Computed values

crystal	space group	case	theory	remark	result	measured
GeSc₂Se₂Te₂	#119	-	DFT (PBEsol)	-	atomic volume 25.5 A^3/atom	-
YBO3	Pnma	at 3 GPa	PBE+U	-	atomic volume 10.7 A^3/atom	YBO3 (Cmcm) at ambient pressure: volume = 10.89 Å³/atom (diffraction)
AgNaO	P4/nmm	-	r²SCAN+rVV10	-	calculated E_gap 0.00 eV	-
Al₃P₂As	#156	+3.38% shear strain between [11-20] and [1-100]	GW (G0W0@PBE)	-	calculated E_gap 1.82 eV	-
Ga4P3As	Pmm2	-	DFT-LDA	-	calculated E_gap 1.21 eV	GaP0.75As0.25 (alloy, F-43m): band gap = 2.12 eV (300 K, indirect, single-crystal epitaxial film, optical measurement)
SnSiGe₂	#115	-	revPBE	doubtful: the gap is so narrow that the bands may be crossed or inverted	calculated direct gap Eg,dir 0.112 eV	-
gallium aluminum arsenide GaAl₂As₃	#63	-	SCAN	-	DOS near EF (about ±0.4 eV) 0.305 states/eV per atom	-
FeNbS₂Se₂	#187	-	r2SCAN meta-GGA	doubtful: it includes the strain energy of another functional's geometry	formation enthalpy -0.70 eV per atom	-
scandium magnesium bismuth antimonide ScMgBiSb	#129	on the lattice of LaMgBiSb	DFT (PBEsol)	-	DOS near EF (about ±0.2 eV) 0.618 states/eV per atom	-
La₂OSe₂	-	2D sheet	PET-MAD-S 1.6+D3(BJ) (machine-learned potential)	-	average in-plane Young's modulus of the sheet 157.4 N/m	-
lanthanum bismuth ruthenium oxide LaBiRu₂O₆	#155	at 7.5 GPa	DFT (PBEsol)	-	net magnetization 0.20 μ_B/atom	-
Ge7Sn	Cm	-	PET-OMat-S (machine-learned potential)	-	atomic volume 25.5 A^3/atom	-